Simulation summary

| formula | space group | case | measured | theory | remark | result |
|---|---|---|---|---|---|---|
| 1T'-TaTe2 | - | two-dimensional (2D) nanosheet, layer count 2 | - | LDA | - | workfunction 5.01 eV |
| SnO2 | - | (010) surface slab, ~12 Å thick | - | PBE | - | ionization energy 7.26 eV |
| orthorhombic TiNiSi | - | Al atom occupying a Si lattice site (AlSi), substituted fraction x = 1/8 | - | r2SCAN | doubtful: it includes the strain energy of another functional's geometry | substitution energy 1.43 eV |
| Ge2SeTe | P21/m | - | - | r2SCAN+rVV10 | - | enthalpy of formation -0.10 eV atom⁻¹ |
| MgCu2-type ScFe2 | - | - | - | PBE | doubtful: the average over energy may be far from the value at the Fermi level itself, and can even change the other way | spin polarization around the Fermi energy 5.56 % |
| WMo2 | Fmmm | - | - | PBE | - | DOS near E_F (about ±0.2 eV) 0.579 states/eV per atom; Fermi-surface average of v_F 7.118 10⁵ m/s |
| pyrite-type ZnSe2 | Pa-3 | (110) surface, 6.6 Å film | - | HSE06@PBE | - | computed energy band gap 1.63 eV |
| CuAu-ordered Ga2PAs | - | Te atom occupying an As lattice site (TeAs), substituted fraction x = 1/8 | undoped Ga2PAs (alloy, F-43m): band gap = 2.0 eV (300 K) | PBEsol | - | computed largest energy gap near the Fermi level 0.861 eV; computed energy gap between occupied and unoccupied states 0.000 eV |
| VRuCoNiSi8 | Cm | - | - | MACE-MPA-0 (machine-learned potential) | - | G_VRH 46.57 GPa; polycrystalline Young's modulus (Hill) 126.6 GPa; highest Γ-point phonon frequency of the simulation cell 444.6 cm⁻¹; Ru2CoNiSi8–V2CoNiSi8 mixing energy (C2/m endmembers as reference) 24.55 meV/atom; VRH Poisson's ratio 0.359; speed of sound (longitudinal, polycrystalline) 6.611 km/s |
| HfTa2Nb3N6 | Pm | neutral C at an interstitial site (C_{i}), 24-atom supercell | - | PBEsol | - | DOS near E_F (about ±0.4 eV) 0.237 states/eV per atom |
| Fe2SbAsS2(001) slab | P-1 | film 10.8 angstroms in thickness | - | PBEsol | doubtful | workfunction 4.75 eV |
| InGaPAs(100) slab | Pmn21 | film 4.1 angstroms in thickness | - | HSE06@PBE | - | CBM depth below vacuum 3.35 eV |